Simulation summary

According to rev-vdW-DF2, AgSc2AlO5 in P3m1, trigonal has a formation energy of -2.7 eV/atom.
According to MACE-MPA-0 (machine-learned potential), MnGaB in Cmmm, orthorhombic has a formation energy of -0.3 eV/atom.
According to r²SCAN, ordered Ge2.5Si1.5C3 in Cm, monoclinic has an a-axis lattice constant of 23.74 angstrom, a lattice parameter b of 3.245 angstrom, a lattice parameter c of 4.746 angstrom, a ρ of 4.810 g/cm^3, a mean nearest-neighbor separation of 1.832 angstrom and a β angle of the conventional unit cell of 101.2 deg.
According to SevenNet-0 (machine-learned potential), Sr2In2Se5 in Ima2, orthorhombic (remark: without LO-TO splitting) has a highest Γ-point phonon frequency of 203 cm⁻¹.
At the DFT-LDA level, HfNbPtS6 in P3m1, trigonal (-1% strain applied along the [11-20] axis) shows a density of states N(E) averaged over approximately EF ± 0.2 eV of 0.279 states/eV per atom.
According to BEEF-vdW, CoAgCu3 in R3m, rhombohedral (-3% isotropic strain within the (0001) plane) has a calculated band gap Eg of 0.0 eV.
At the r²SCAN level, CdPbSSe in R3m, rhombohedral shows a formation energy of -0.6 eV/atom.
At the DFT-LDA level, UHg2 in P6/mmm, hexagonal shows a softest optical mode frequency at q = 0 (negative if unstable) of 50.51 cm⁻¹.
At the GGA-PBEsol level, KNaBeGeCl6 in R3 (+1% biaxial strain in the (0001) plane) shows a calculated smallest valence-to-conduction band gap at the same k-point of 4.061 eV.
According to r²SCAN, Fe2Ru9Pd in P4/mmm (remark: doubtful) has a total magnetic moment per atom of 0.1 μB/atom.
At the LAK level, hexagonal zirconium ruthenium phosphide shows a calculated band gap Eg of 0.0 eV. Experiment gives ZrRuP (P-62m) a band gap of 0 eV (a metal, no gap).
According to mTASK, ZnTe (zinc telluride) in R-3m, rhombohedral (remark: doubtful) has an average electron effective mass of 0.20 m₀. Measurements on ZnTe (F-43m) find an electron mass of 0.12 m_e (average weighted mass).
According to optB88-vdW, GaAlS3 in Cmc21 (-0.75% biaxial strain in the (010) plane) has a calculated band gap Eg of 2.7 eV.
At the r2SCAN+SOC level, TaCrIr6 in P4/mmm shows a total magnetic moment per atom of 0.2 μB/atom.
According to DFT-LDA, KNa2AgO2 in I4/mmm, tetragonal has a calculated band gap Eg of 1.7 eV.
At the GGA-PBEsol level, wurtzite CdO in P63mc (-2% uniaxial strain along [11-20]) shows an a-axis lattice constant of 3.641 angstrom, a lattice parameter c of 5.723 angstrom, a ρ of 6.588 g/cm^3, a mean nearest-neighbor separation of 2.185 angstrom, a shortest O nearest-neighbour distance of 2.185 angstrom and a longest O bond length in the first coordination shell of 2.207 angstrom. Experimentally, unstrained CdO (cubic, Fm-3m) has a density of 8150 kg/m³ (298 K).
At the WC level, In3Al2Sb5 in R3m (remark: doubtful: it includes the strain energy of another functional's geometry) shows a formation energy of -0.1 eV/atom.
At the GGA-PBEsol level, EuNiSi3 in I4mm (on the lattice of EuNiGe3) shows a total magnetic moment per atom of 1.3 μB/atom.
According to r²SCAN, CsK2AsO4 in I-42m, tetragonal (-1% strain applied along the [110] axis) has an average electron effective mass of 0.44 m₀.
According to rev-vdW-DF2, C3S2 (carbon subsulfide) in Cmce, orthorhombic (+3% shear deformation between [100] and [010]) has a calculated smallest valence-to-conduction band gap at the same k-point of 1.778 eV.
According to PET-OMat-S (machine-learned potential), ordered HfIrCoIn0.5Ga0.5 in P-4m2, tetragonal has a formation energy of -0.6 eV/atom.
At the HSE level, Sn3Pb3STe5 in Cm, monoclinic (-0.8% isotropic strain within the (001) plane) shows an a-axis lattice constant of 23.49 angstrom, a lattice parameter b of 4.455 angstrom, a lattice parameter c of 7.827 angstrom, a ρ of 7.062 g/cm^3, a mean nearest-neighbor separation of 2.986 angstrom and a shortest Sn nearest-neighbour distance of 2.627 angstrom.
At the HSE06+D3(BJ) level, Ti2PtSe6 in C2/m, monoclinic (at a pressure of 6 GPa) shows a mean atomic volume of 19 Å³/atom.
At the optB88-vdW level, AuZn2 in Immm, orthorhombic (remark: doubtful: it relaxed to a cell whose proportions differ from the given one's by over 8%) shows a softest optical mode frequency at q = 0 (negative if unstable) of 96.78 cm⁻¹.